DFT results

crystal	space group	case	theory	remark	result	experimental value
MnFe3Co3Pt	P4mm, No. 99	(001)-plane biaxial strain: -2%	DFT (LDA)	not the ground state; doubtful	magnetic moment per atom 0.5 μB per atom	-
orthorhombic CaZrO3	-	at p = 8 GPa	DFT-PBEsol	-	calculated band gap 4.1 eV	-
Heusler MnCo2Si	Fm-3m, No. 225	(001)-plane biaxial strain: +2.4%	DFT-r2SCAN	-	atomic volume 11 A^3/atom	unstrained MnCo2Si (Fm-3m): volume = 11.09 Å³/atom (diffraction)
ordered AlP0.5Sb0.5	Pmc21, No. 26	-	DFT-r2SCAN	-	atomic volume 25 A^3/atom	-
CaIrPd	Imma, No. 74	-	HISS	doubtful: the k-mesh, or the interpolation on it, may be too coarse	density of states N(E) averaged over approximately EF ± 0.2 eV 0.326 states/eV per atom	-
Fe5Co4Pt	P4/mmm, No. 123	-	MACE-MPA-0 (machine-learned potential)	-	second-order elastic constant C44 127.8 GPa; Poisson's ratio (Voigt–Reuss–Hill average) 0.325; longitudinal sound velocity vl (polycrystalline) 5.696 km s⁻¹; transverse elastic wave velocity in the polycrystal 2.899 km s⁻¹; Debye characteristic temperature from elastic data 420.6 K	-
SnPb4S2Te3	I4mm, No. 107	-	DFT-PBEsol	-	atomic volume 30 A^3/atom	-
InGaAlSb3	Cm, No. 8	-	DFT-PBEsol	-	transverse elastic wave velocity in the polycrystal 2.258 km s⁻¹; Debye characteristic temperature from elastic data 239.2 K	-